Simulation summary

At the PET-OMAD-S (machine-learned potential) level, wurtzite BN (+0.75% biaxial strain parallel to (0001)) shows a mean atomic volume of 6 Å^3/atom. As measured, unstrained BN (F-43m) has a volume of 5.91 Å³/atom (diffraction).
According to PBEsol+D3(BJ), tetragonal Na$_2$Ba$_2$H$_3$F$_3$ (P-4m2) (P = 3 GPa) has a mean atomic volume of 14 Å^3/atom.
At the DFT-PBEsol level, cubic Mg$_3$Sb$_2$P$_4$ (P-43m) (+1.2% biaxial strain parallel to (001)) shows a mean atomic volume of 26 Å^3/atom.
At the DFT-PBEsol level, rhombohedral Ge$_3$Si$_2$ (R-3m) (-1.2% biaxial strain parallel to (0001)) shows a mean atomic volume of 21 Å^3/atom.